First-principles data

r2SCAN gives orthorhombic HgZn2Se3 in Imm2, #44 a calculated band gap of 0.8 eV.
HSE06 gives rhombohedral PbBi2Se4 in R-3m, #166 a calculated band gap of 0.9 eV. Experiment gives it a band gap of 0.32 eV.
DD-r2SCANH with spin-orbit coupling predicts that trigonal SrGe4O9 in P321, #150 has a calculated band gap of 7.0 eV.
r2SCAN+rVV10 predicts that monoclinic La2O(CN2)2 in C2/c, #15 has a calculated band gap of 3.7 eV.
an optimally tuned hybrid with spin-orbit coupling predicts that cubic ordered Mg0.25Zn0.75S in P-43m, #215 has a calculated band gap of 4.4 eV. As measured, Mg0.25Zn0.75S (alloy, P63mc) has a band gap of 3.95 eV (film, 300 K, optical transmission).
r2SCAN predicts that tetragonal lutetium disilicate in P4_32_12, #96 has a calculated band gap of 5.9 eV. When Lu2Si2O7 (C2/m) is measured, the optical gap is 7.15 eV (10 K, exciton peak in synchrotron VUV luminescence excitation).
G0W0 with spin-orbit coupling gives Ga2SiSe in I-42d a calculated band gap of 1.8 eV.
HSE06 gives trigonal TlPt2Se3 in P-3m1, #164 a calculated band gap of 0.6 eV.
HSE06 gives monoclinic Li5InS4 in P2_1/m, #11 a calculated band gap of 3.5 eV.
HSE06 gives tetragonal MgBeSe2 in I-42d, #122 a calculated band gap of 3.6 eV.
r2SCANh predicts that MnZrO3 in R3c has a calculated band gap of 4.2 eV.
r2SCAN gives Mg8V5O16 in P1 a calculated band gap of 0.2 eV.
TASK gives K2GeAs2 in Ibam a calculated band gap of 1.8 eV.
r2SCAN gives Y2Te5 in Cmcm a calculated band gap of 0.0 eV.
evGW0 gives monoclinic YIn3N4 in Cm, #8 a calculated band gap of 1.3 eV.
G0W0 with spin-orbit coupling gives orthorhombic PbSc2Se4 in Pnma, #62 a calculated band gap of 2.1 eV.